DFT results

According to r2SCAN meta-GGA, Ge1 Mn2 in P6$_3$/mmc (uniaxial [0001] strain of -3%) has a magnetic moment of 1.81 μB per atom.
In experiments on Cd2EuSb2 (P-3m1), the saturation moment per atom is 1.39 μB (trigonal layered, CaAl2Si2 type, single crystal, 1.8 K, SQUID magnetization). According to DFT (PBEsol), Cd2EuSb2 in P-3m1 has a magnetic moment of 1.39 μB per atom.
At the DFT (PBEsol) level, Ag3 F7 V1 in Cm shows a magnetic moment of 0.09 μB per atom.
At the r2SCAN meta-GGA level, Zr4Cr2IrRh in P4/mmm shows a magnetic moment of 0.27 μB per atom.
At the DFT (PBEsol) level, Co9ZnGa2 in P4/mmm (-3% biaxial strain in the (001) plane) shows a magnetic moment of 1.02 μB per atom.
At the MGGAC level, Co3Al2 in P4/mmm shows a magnetic moment of 0.52 μB per atom.
At the DFT-LDA level, Ca2 Co1 Cu1 N2 in Pmmm shows a magnetic moment of 0.00 μB per atom.
At the r2SCAN meta-GGA level, Co1 Ru9 in P$\bar{6}$m2 shows a magnetic moment of 0.18 μB per atom.